{"formula": "hafnium indium carbide MAX phase", "xc": "r2SCAN+D4", "lattice parameter along the a axis [angstrom]": 3.309, "lattice parameter c [angstrom]": 14.754, "lab value": "a = 3.31 Å (powder, X-ray diffraction)"}
{"formula": "LiYF4", "sg": "I41/a", "xc": "vdW-DF2", "incompressibility [GPa]": 79, "lab value": "bulk modulus = 81 GPa (Voigt average of ultrasonic elastic constants)"}
{"formula": "cubic neodymium zirconate", "sg": "Fd-3m, No. 227", "xc": "RPBE", "top Γ-point phonon frequency ν_max with the long-range dipole-dipole (LO-TO) correction [cm⁻¹]": 711}
{"formula": "monoclinic zirconium tetrachloride", "sg": "P2/c, No. 13", "xc": "r²SCAN", "lattice parameter along the a axis [angstrom]": 6.505, "b [angstrom]": 7.602, "lattice parameter c [angstrom]": 6.286, "β [deg]": 108.31, "lab value": "a = 6.361, b = 7.407, c = 6.256 Å (X-ray diffraction, on the paper's own axes)"}
{"formula": "Ba2ZrS4", "sg": "I4/mmm", "xc": "r²SCAN", "computed VBM–CBM gap [eV]": 0.92}
{"formula": "stibnite antimony sulfide", "xc": "r2SCAN+D4", "elastic stiffness coefficient c33 [GPa]": 42.0, "elastic stiffness coefficient c44 [GPa]": 31.0, "elastic stiffness coefficient c66 [GPa]": 8.3}
{"formula": "hexagonal zirconium trichloride", "sg": "P6_3/mcm, No. 193", "xc": "r2SCANh", "computed minimum direct energy gap [eV]": 1.31}
{"formula": "MoBr3", "sg": "Pmmn", "xc": "MACE-MPA-0 (a learned potential that was trained on PBE), at its own relaxed structure and not DFT's", "remark": "in space group P6_3/mcm", "formation energy per atom [eV/atom]": -0.57, "lab value": "MoBr3 (phase not stated): formation enthalpy = -283.7 kJ/mol (298.15 K, equilibrium measurements)"}
{"formula": "tetragonal Ce8Sb2S15", "sg": "I4_1cd, No. 110", "xc": "LDA", "Ce spin magnetic moment m_s [Bohr magnetons]": 0.87}
{"formula": "tetragonal Tl2TeBr6", "sg": "P4/mnc, No. 128", "case": "on the r2SCAN+rVV10 structure", "xc": "evGW0", "computed VBM–CBM gap [eV]": 3.38, "lab value": "optical gap = 2.06 eV (optical)"}
{"formula": "CaCl2-type calcium bromide", "xc": "vdW-DF-cx", "formation energy per atom [eV/atom]": -2.08, "lab value": "formation enthalpy = -2.359 eV/atom"}
{"formula": "gamma-Ag2WO4", "sg": "Fd-3m", "xc": "revPBE", "V/N [Å³ per atom]": 15.9}
{"formula": "Sn2P2S6", "sg": "Pc", "xc": "AM05", "computed VBM–CBM gap [eV]": 1.93}
{"formula": "C15 ZrCr2", "sg": "Fd-3m", "xc": "HSEsol", "incompressibility [GPa]": 93, "lab value": "bulk modulus = 162 GPa (C15)"}
{"formula": "spinel Sn3N4", "sg": "Fd-3m", "xc": "r2SCANh", "computed minimum direct energy gap [eV]": 1.69, "lab value": "band gap = 1.6 eV (powder, soft X-ray absorption and emission spectroscopy)"}
{"formula": "wulfenite (lead molybdate)", "xc": "revPBE", "remark": "the highest polar mode's", "Γ-point TO mode frequency [cm⁻¹]": 737}